DFT results

Task: estimate the r2SCAN result for Pt7PdGeSi7 [Pm] (+1.5% uniaxial strain along [001]).
Answer: longest distance from Si to its first shell of neighbours 2.898 Å and mean transverse strain -0.505 %

Q: What does r2SCAN give for CoCaRb$_2$F$_6$ [P4/mmm]?
A: The largest spin moment on one atom is 2.750 μB.

In the lab, unstrained HgO (Imm2) shows a volume of 16.13 Å³/atom (diffraction).
Q: What does PBEsol+D3(BJ)-ATM give for hexagonal HgO (uniaxial strain ε = -0.75% along [1$\bar{1}$00])?
A: The volume is 16 Å³ per atom.

Measurements on Y2O3 (cubic, Ia-3) find a density of 5.03 g/cm³ (X-ray density).
Task: estimate the PBEsol result for Y$_2$O$_3$ [P6/mmm] (P$\bar{6}$2m symmetry prior to optimization).
Answer: density 4.129 g/cm³, mean distance to the nearest neighbour 2.275 Å, lattice constant a 5.889 Å, lattice constant c 3.024 Å and shortest distance from Y to another atom 2.275 Å

Q: What does PBE give for HgCdSSe [P3m1] (uniaxial strain ε = -0.75% along [11$\bar{2}$0])?
A: The energy relative to the unstrained cell is 0.214 meV/atom and the uniaxial stress, positive in tension is -0.296 GPa.

Q: What does PBE+D3 give for In$_2$PSb [P3m1] (remark: without LO-TO splitting)?
A: The top optical phonon is 288 cm⁻¹.

Task: estimate the LDA result for Ge$_2$Sb$_2$Se$_5$ [Cm] (remark: doubtful: the gap is so narrow that the bands may be crossed or inverted).
Answer: calculated smallest direct gap 0.221 eV

Q: What does SevenNet-l3i5 (machine-learned potential) give for Zn2Mn2SeTe3 [P3m1]?
A: The volume is 23 Å³ per atom.